1. α-MoSi2, (001) facet, 7.8 Å thick film: GGA-PBEsol density of states within about 0.2 eV of the Fermi level 0.484 states/eV per atom
2. CuSnO2 [P4mm], sheet, 2 layers: r²SCAN density of states within about 0.2 eV of the Fermi level 0.228 states/eV per atom
3. CaMn2Ge2 [No. 139], (100) facet, 3.9 Å thick film: GGA-PBE density of states within about 0.2 eV of the Fermi level 0.679 states/eV per atom, spin polarisation near the Fermi level -14.41 %, largest spin moment on one atom 3.370 μB
4. PtGe2, (010)-oriented film, thickness ≈ 12 Å: GGA-PBE density of states within about 0.2 eV of the Fermi level 0.480 states/eV per atom
5. B27 FeB: GGA-PBEsol density of states within about 0.2 eV of the Fermi level 0.784 states/eV per atom, spin polarisation near the Fermi level -76.27 %, largest spin moment on one atom 1.176 μB [lab value: ordered moment = 1.1 μB (for Fe, 4 K, magnetisation)]
6. rocksalt GeC, (001) facet, 10.9 Å thick film: revPBE (remark: doubtful) density of states within about 0.2 eV of the Fermi level 0.330 states/eV per atom
7. millerite (NiS) [R3m], (11-20) surface, 14.1 Å film: DFT-LDA density of states within about 0.2 eV of the Fermi level 0.411 states/eV per atom
8. delta′-NbN [P63/mmc], (10-10) surface, 10.2 Å film: GGA-PBE density of states within about 0.2 eV of the Fermi level 0.502 states/eV per atom